Compound & Symmetry & Case & experiment & Functional & Remark & Result \\
\hline
V6CrMo3Al2 & I4mm & - & - & r²SCAN & - & formation energy -0.1 eV per atom \\
Mg$_2$SiTe$_4$ & I-42m & antimony-for-tellurium substitution, site fraction 1/20 & - & r²SCAN & - & net spin moment of the cell 1 μB; largest spin moment on one atom 0.321 μB \\
Y$_4$RuPt$_3$ & P4/mmm & lanthanum-for-yttrium substitution (14-fold site), site fraction 1/16 & - & r2SCAN+SOC & - & density of states within about 0.4 eV of the Fermi level 0.423 states/eV per atom \\
RaPdO$_3$ & P6$_3$mc & neutral palladium-site vacancy, supercell size: 30 atoms & - & r²SCAN & - & mean outward shift of the defect site's first shell of neighbours 0.272 Å; largest shift of a host atom 0.354 Å \\
Ga5Sb2AsSe3 & Pmm2 & - & - & GGA-PBEsol & - & bulk modulus 36 GPa \\
TiNbW4N6 & Pmm2, #25 & N-site P (site 1 of 4), 1 out of 12 & - & HSE06 & - & density of states within about 0.4 eV of the Fermi level 0.337 states/eV per atom \\
PtFeO$_2$ & R-3m & (11-20) face, 5.6 Å thick & - & r²SCAN & - & surface energy 1.3 J/m² \\
PdZn$_5$ & - & (010) surface slab, approximately 12 Å thick & - & HSE06 & - & work function 4.3 eV \\
Ni2AuZn & I-4m2 & (100) surface, 3.7 Å film & - & BLYP & doubtful: it includes the strain energy of another functional's geometry & surface energy 1.0 J/m² \\
ScZrRh$_2$ & P4/mmm & titanium-for-scandium substitution, site fraction 1/8 & - & r²SCAN & - & substitution energy 0.8 eV \\
double perovskite Sr$_2$ScNbO$_6$ & P2$_1$/c & - & a = 5.705, b = 5.697 Å (295 K, neutron powder diffraction, on the paper's own axes) & r²SCAN & - & lattice constant a 5.701 Å; lattice constant b 5.706 Å; lattice constant c 9.861 Å \\
SrPd2Sb & Pnma & - & - & PET-MAD-S 1.6 (machine-learned potential) & - & lowest optical phonon at the zone centre (negative if imaginary) -28.83 cm⁻¹ \\
Sc$_3$AuGa$_2$ & P4/mmm & (110) face, 4.8 Å thick & - & r²SCAN & - & mean distance to the nearest neighbour 2.798 Å; distance between the film's outermost nuclei 2.640 Å; shortest distance between two atoms 2.749 Å \\
CsNaPo & P4/nmm & (100) face, 10.7 Å thick & - & HSE06 & - & ionization energy 3.9 eV \\
Pd5Au2Cu & I4/mmm & Pt substituting for Pd (next to 4 Au and 8 Pd), 1 in 20 & - & GGA-PBEsol & - & substitution energy 0.0 eV \\
Zr3Ni8Al & Cm & neutral Ni vacancy (site 1 of 4), 36-atom cell & - & r²SCAN & - & largest shift of a host atom 0.531 Å \\
Ta$_2$Co & I4/mcm & tungsten-for-tantalum substitution, site fraction 1/16 & - & BEEF-vdW & - & density of states within about 0.4 eV of the Fermi level 0.942 states/eV per atom \\
CrRh7 & Fm-3m & neutral Rh-on-Cr antisite, 32-atom cell, Rh-rich & - & r²SCAN & doubtful & formation energy 0.1 eV \\
Ag$_5$Al$_4$ & I4/mmm & - & - & EAM (force field) & - & shear modulus (Hill average) 29.63 GPa; Young's modulus (Hill average) 81.37 GPa; elastic constant C11 158.0 GPa; elastic constant C12 72.66 GPa; elastic constant C13 93.27 GPa; elastic constant C33 128.9 GPa \\
Zr$_5$TiZn$_6$ & Cmmm & (010) face, 20.7 Å thick & - & GGA-PBEsol & - & surface energy 1.9 J/m² \\
Nb$_3$Mo$_3$PtAl & R3 & lead-for-aluminum substitution, site fraction 1/4 & - & r²SCAN & - & lattice constant a 7.219 Å; lattice constant c 8.782 Å; mean distance from the doped site to its 12 nearest neighbours 2.936 Å; change in volume per atom 1.375 % \\
FrCuO & Cmcm & - & - & LDA & doubtful & mean electronic relative permittivity 4.130; long-wavelength refractive index (mean over directions) 2.032 \\
Ba$_3$Nb$_2$CrO$_9$ & P-3m1 & - & - & r2SCAN+rVV10 & - & formation energy -3.2 eV per atom \\
CoPt & - & (10-10) surface slab, approximately 9 Å thick & - & HSE06 & - & computed band gap 0.0 eV \\
SrLaGa$_2$ & P-1 & neutral interstitial gallium, 32-atom supercell, elemental reference states & - & r²SCAN & - & formation energy 0.4 eV \\
Ni8Ga2Sb & - & (001) film, about 11 Å thick (on the ordered crystal's own axes), with Ru for the outermost Ni & - & HSE06 & - & magnetic moment 0.4 μB per atom \\
Ti$_4$Ag$_3$AuZn$_8$ & I4/mmm & - & - & r²SCAN & - & computed band gap 0.0 eV \\
Pu3Ga & Pm-3m & (311) surface, 4.0 Å film & - & LDA & not the ground state & surface energy 1.7 J/m² \\
Hf5Bi4 & I4/m & - & - & r2SCAN+D3(BJ) & - & volume 26 Å³ per atom \\
La$_2$YSc & R3m & - & - & HSE06 & - & computed band gap 0.0 eV \\
InGa$_2$P$_3$ & P-4m2 & neutral gallium-site vacancy (site 1 of 2), supercell size: 24 atoms & - & HSE06 & doubtful: a missing or small moment may come from starting with too little spin, or none & computed widest gap near the Fermi level 1.533 eV \\
ZrRuIrRh & Pmmm & - & - & LDA & - & computed band gap 0.0 eV \\